DFT results

Compound  Symmetry  measured  Functional  Atomic volume [Å³ per atom]
YAP (yttrium monoaluminate)  -  YAlO3 (P63/mmc): volume 12.34 Å³/atom (diffraction)  DFT-PBEsol  10.1
Heusler Ni₂ZrSn  -  volume 15.38 Å³/atom (diffraction)  r2SCAN+rVV10  15.2
MnP-type nickel monosilicide  Pnma  volume 12.10 Å³/atom (diffraction)  r2SCAN0  11.6
lanthanum calcium oxoborate (Ca₄LaO(BO₃)₃)  Cm  volume 13.01 Å³/atom (diffraction)  vdW-DF-cx  12.8
antifluorite Li2Te  Fm-3m  volume 22.93 Å³/atom (diffraction)  BEEF-vdW  23.2
FeGe(OH)6  P1  -  LAK  7.8
Pb3BiV3O12  Cc  -  DFT-PBEsol  16.4
cubic double perovskite barium zinc tungstate  -  volume 13.37 Å³/atom (diffraction)  B3LYP  13.9
cadmium dichloride (CdCl₂)  R3̄m  volume 24.94 Å³/atom (diffraction)  DFT-PBEsol  26.3
vacancy-ordered double perovskite cesium hexabromostannate(IV)  Fm3̄m  -  AM05  38.7
Yb₂CdS₄ thiospinel  -  volume 24.24 Å³/atom (diffraction)  vdW-DF2  26.9
Heusler Co2TiSn  Fm-3m  volume 13.91 Å³/atom (diffraction)  PBE+D3  13.6
monoclinic Fe₄Al₁₃  -  -  r2SCAN0  14.9
Au1 Ge1 Y1  P6₃mc  volume 20.52 Å³/atom (diffraction)  vdW-DF3-opt2  20.7
chalcopyrite copper iron disulfide  -  volume 18.22 Å³/atom (diffraction)  rVV10  18.2
zirconium triselenide (ZrSe₃)  P2₁/m  volume 23.74 Å³/atom (diffraction)  DFT-PBEsol  23.4
Er1 Pt2  Fd3̄m  volume 18.11 Å³/atom (diffraction)  OFR2  18.0
hcp lutecium  -  volume 29.50 Å³/atom (diffraction)  OFR2  28.1
rock-salt lithium chloride  Fm3̄m  volume 17.00 Å³/atom (diffraction)  vdW-DF-cx  16.6
sodium wolframate (Na₂WO₄)  Fd3̄m  volume 13.59 Å³/atom (298 K, diffraction)  rVV10  13.7
rock-salt hafnium(IV) carbide  Fm3̄m  -  SCAN  12.3
Ga4 Mn1  Im3̄m  -  DFT (LDA)  16.2
monticellite (calcium magnesium orthosilicate)  -  volume 12.24 Å³/atom (diffraction)  vdW-DF2  12.8
disodium ditungstate (Na₂W₂O₇)  Cmce  volume 14.36 Å³/atom (diffraction)  PBE+U  15.2